| formula | space group | system | functional | volume per atom [Å3/atom] | measured |
|---|---|---|---|---|---|
| CsPbBr2I | Amm2 | - | PET-OMAD-S+D3(BJ) (machine-learned potential) | 42 | - |
| MoWO₂S₂ | P6̄m2, #187 | external pressure of 4 GPa | PBE+D3(BJ) | 14 | - |
| Sn₄Mn₃La₃ | Fdd2, #43 | - | GGA-PBE | 26 | - |
| Cu₇Ni | Cmmm, #65 | external pressure of 12 GPa | EAM (force field) | 11 | - |
| Mo₃Ti₃Si₅ | Cm, #8 | - | PET-OMAD-S (machine-learned potential) | 15 | - |
| Al₂NiRu | P4/mmm, #123 | - | MACE-MPA-0 (machine-learned potential) | 13 | - |
| rocksalt MgTe | - | - | GGA-PBEsol | 26 | MgTe (P63mc): volume = 32.42 Å³/atom (diffraction) |
| W₂TaO₈ | Amm2, #38 | under uniaxial strain of +0.8% in the [010] direction | GGA-PBEsol | 12 | - |
| AlB₅P₆ | Amm2, #38 | - | PBE+D3(BJ) | 16 | - |
| WSnO₅ | I4mm, #107 | external pressure of 6 GPa | GGA-PBEsol | 18 | - |
| K2TaNbO6 | Pmm2 | - | GGA-PBE | 13 | - |
| TiSnSr₃O₇ | I4mm, #107 | - | MACE-MPA-0 (machine-learned potential) | 14 | - |
| Cu₂NiO₄ | I4₁/a, #88 | - | GGA-PBEsol | 9 | - |
| MoTi₄CN₄ | Imm2, #44 | - | SevenNet-0 (machine-learned potential) | 10 | - |
| TiGeSi2N4O2 | P1 | -2.4% uniaxial strain along [010] | GGA-PBEsol | 13 | - |
| ZnKNaO₂ | I4mm, #107 | external pressure of 7.5 GPa | SevenNet-l3i5 (machine-learned potential) | 16 | ZnKNaO2 (P21/c) at ambient pressure: volume = 15.13 Å³/atom (diffraction) |
| ordered Mg₀.₅Zn₀.₅O | Pmc2₁, #26 | - | MACE-MPA-0 (machine-learned potential) | 12 | - |
| SbAl₅PAs₅ | Cm, #8 | - | r²SCAN | 24 | - |
| CuPbH3 | Pm-3m | - | GGA-PBEsol | 10 | - |
| GdNaSSe | R3m, #160 | -1.5% (0001) biaxial strain | MACE-MPA-0 (machine-learned potential) | 25 | - |
| TiNbN2 | P-6m2 | at 4 GPa | DFT-LDA | 10 | - |
| wurtzite ZnS | - | -0.75% (101̄0) biaxial strain | GGA-PBEsol | 19 | unstrained ZnS (P63mc): volume = 19.81 Å³/atom (diffraction) |
| Ni₃O₄ | Fd3̄m, #227 | - | PET-OMat-S (machine-learned potential) | 10 | - |
| 3R-MoSSe | R3m, #160 | - | DFT-LDA | 18 | - |